Calculated properties

| Formula | Space group | System | Theory | Remark | Result | observed |
|---|---|---|---|---|---|---|
| L12 PtNi3 | Pm-3m | - | HSEsol | doubtful: the run may have ended in a false, metastable or unconverged electronic or spin state | net moment 0.78 μB per atom | saturation moment per atom 0.38 μB (Cu3Au type (L1_2), ordered, annealed, ordered; extrapolated to 0 K) |
| TiCu2Al | No. 225 | (110) biaxial strain, ε = +1% | DFT (r2SCAN) | - | lowest optical phonon at the zone centre (negative if imaginary) 134.1 cm⁻¹ | - |
| NaGaSiO4 | No. 82 | - | DFT-PBEsol | - | volume 13.6 Å³ per atom | - |
| wurtzite silicon carbide | - | uniaxial strain ε = -1.5% along [0001] | Vashishta (force field) | - | volume 10.1 Å³ per atom | unstrained SiC (P63mc): volume 10.34 Å³/atom (diffraction) |